Calculated properties

With r2SCAN, we obtain for ordered In0.2Al0.8P0.2As0.8 (No. 160) (+0.75% uniaxial strain along [0001]) a lattice parameter along the a axis of 4.037 Å, a unit-cell edge length c of 50.02 Å, a volumetric mass density of 3.905 g/cc, an average nearest-neighbor distance of 2.455 Å, a minimum first-shell distance around P of 2.387 Å and a distance from phosphorus to the furthest atom in its first coordination sphere of 2.443 Å. With r2SCAN, we obtain for ordered Hg0.75Zn0.25S0.25Te0.75 (No. 160) a lattice parameter along the a axis of 8.903 Å, a unit-cell edge length c of 10.88 Å, a volumetric mass density of 7.219 g/cc and an average nearest-neighbor distance of 2.583 Å. With r2SCAN, we obtain for ZnS (No. 186) (+2% biaxial strain in the (0001) plane) a lattice parameter along the a axis of 3.886 Å, a unit-cell edge length c of 49.21 Å, a volumetric mass density of 4.022 g/cc, an average nearest-neighbor distance of 2.339 Å, a minimum first-shell distance around Zn of 2.339 Å and a distance from zinc to the furthest atom in its first coordination sphere of 2.363 Å. Experiment gives unstrained ZnS (16-layer polytype, P63mc) a = 3.82, c = 50.08 Å (diffraction). Experiment gives unstrained ZnS (phase not stated) a density of 4.1 g/cm³. Calculations on Zn4BeSSe4 (No. 160) with r2SCAN yield a lattice parameter along the a axis of 3.898 Å, a unit-cell edge length c of 47.86 Å, a volumetric mass density of 4.893 g/cc and an average nearest-neighbor distance of 2.349 Å. With r2SCAN, we obtain for zinc-blende MgSe (F-43m) (+2.4% biaxial strain in the (111) plane) a lattice parameter along the a axis of 6.007 Å, a volumetric mass density of 3.168 g/cc, an average nearest-neighbor distance of 2.581 Å, a minimum first-shell distance around Se of 2.581 Å, a distance from selenium to the furthest atom in its first coordination sphere of 2.609 Å and a strain component in the direction normal to (111) of -1.808 %. In the lab, unstrained MgSe (cubic) shows a density of 4.2 g/cm³. Calculations on MoNbTiSi6 (No. 3) with r2SCAN yield a lattice parameter along the a axis of 4.708 Å, a unit cell dimension b of 6.504 Å, a unit-cell edge length c of 4.717 Å, a volumetric mass density of 5.366 g/cc, an average nearest-neighbor distance of 2.534 Å and an angle β between the conventional lattice vectors a and c of 119.7 °. Calculations on Bi2Au3La3SbH3 (No. 146) with HSE06 yield a lattice parameter along the a axis of 8.001 Å, a unit-cell edge length c of 14.03 Å, a volumetric mass density of 9.929 g/cc, an average nearest-neighbor distance of 2.220 Å and a Bi–neighbour distance averaged over the 3 closest atoms of 2.850 Å. With r2SCAN+D3(BJ), we obtain for PbZr2GeS6Se2 (No. 8) (+1% biaxial strain in the (100) plane) a lattice parameter along the a axis of 14.09 Å, a unit cell dimension b of 3.720 Å, a unit-cell edge length c of 10.93 Å, a volumetric mass density of 4.711 g/cc, an average nearest-neighbor distance of 2.391 Å and a minimum first-shell distance around Zr of 2.623 Å.